Computed values

CsZnCoH₆ (P312, no. 149) by r2SCAN meta-GGA (remark: without LO-TO splitting) → maximum zone-center phonon frequency (no LO-TO splitting) 1863 cm-1
Cu2As2O7 (C2/m), +1.6% uniaxial strain along [001] by PET-OMat-S (machine-learned potential) → cell volume per atom 13 Å³/atom; vs measured: unstrained Cu2As2O7 (C2/c): volume = 12.40 Å³/atom (293 K, diffraction)
LaPb2TaO6 (I4/m), at 6 GPa by PET-OMAD-S (machine-learned potential) → cell volume per atom 15 Å³/atom
TiTa₃C₃Si (R3m, no. 160) by r2SCAN meta-GGA → D(E) averaged from about 0.2 eV below to about 0.2 eV above E_F 0.442 states/eV per atom
V4Pd (Fmmm), at 12 GPa by MACE-MPA-0 (machine-learned potential) → bulk elastic modulus 246 GPa
Mg₈Ag₆AlGa (I4/mmm, no. 139) by HSE06 hybrid DFT → formation energy -0.2 eV per atom
Zn₄InPbSi₂As₈ (Amm2, no. 38), +2% [010] uniaxial strain, lateral dimensions fixed by GAM → calculated band gap 0.0 eV
ordered In₀.₂₅Al₀.₇₅P (Amm2, no. 38), (100) plane strained biaxially by +1% by OFR2 → calculated direct gap E_g,dir 1.502 eV
pyrite-type MgSe2 (Pa-3) by rev-vdW-DF2 → calculated band gap 1.6 eV
In₄Al₂P₅As (P3m1, no. 156), using the In₄Ga₂P₅As cell parameters by GW (G₀W₀@r²SCAN) → calculated band gap 1.6 eV
UNi₂ (Cmcm, no. 63) by r2SCAN meta-GGA → D(E) averaged from about 0.2 eV below to about 0.2 eV above E_F 1.313 states/eV per atom
CrB₂ (R3̄m, no. 166), +2.4% biaxial strain in (101̄0), no Poisson relaxation by HSE06 hybrid DFT → calculated band gap 0.0 eV; vs measured: unstrained CrB2 (P6/mmm): band gap = 0 eV (a metal, no gap)
Fe₆GaGe (P4/mmm, no. 123) by r²SCAN+SOC → D(E) averaged from about 0.2 eV below to about 0.2 eV above E_F 0.421 states/eV per atom, largest local magnetic moment (spin contribution) 2.547 Bohr magnetons, maximum magnitude of the site-projected orbital moment 0.050 Bohr magnetons
Nb₈In (I4/mmm, no. 139) by r²SCAN+SOC → calculated band gap 0.0 eV
V₉Ir (C2/m, no. 12) by r2SCAN meta-GGA → cell volume per atom 13 Å³/atom
CsCl-type RuAl, sheared by +1.5% between the [001] and [110] axes by AM05 → D(E) averaged from about 0.2 eV below to about 0.2 eV above E_F 0.771 states/eV per atom, mean Fermi speed 5.700 10⁵ m/s, total energy per atom referenced to zero strain 1.324 meV per atom, shear stress τ 2.153 GPa
H₂Mn₂O₃ (P3̄m1, no. 164) by r²SCAN+rVV10 (remark: not the ground state) → magnetic moment per atom 1.4 μB/atom
CoV (Pm3̄m, no. 221) by OFR2 → D(E) averaged from about 0.2 eV below to about 0.2 eV above E_F 0.715 states/eV per atom, mean Fermi speed 2.822 10⁵ m/s, electron spin polarization in an energy window around E_F 71.57 %, largest local magnetic moment (spin contribution) 1.303 Bohr magnetons
PtPd₃Ni₄ (I4/mmm, no. 139), (001) plane strained biaxially by -3% by PBEsol+SOC → magnetic moment per atom 0.5 μB/atom
LaLuAu₂O₆ (R32, no. 155) by SevenNet-l3i5 (machine-learned potential) → formation energy -1.6 eV per atom
MgNbOsAl (F4̄3m, no. 216) by DFT (PBEsol) (remark: doubtful) → average high-frequency dielectric constant 28.49, directionally averaged long-wavelength refractive index 5.338
Li2Si3O7 (Pbcm), -0.8% uniaxial strain along [100] by r2SCAN meta-GGA → m_e* 0.55 m0
NbMoWSSe₅ (Cm, no. 8), (001) plane strained biaxially by +1.2% by rev-vdW-DF2 → D(E) averaged from about 0.2 eV below to about 0.2 eV above E_F 0.376 states/eV per atom, total energy per atom referenced to zero strain 3.478 meV per atom, mean in-plane stress (negative in compression) 2.393 GPa
CdTe (Pnma, no. 62), using the HgTe cell parameters by rev-vdW-DF2 → mean nearest-neighbour (NN) spacing 2.803 Å, average Cd-site bond length (3 nearest neighbors) 2.812 Å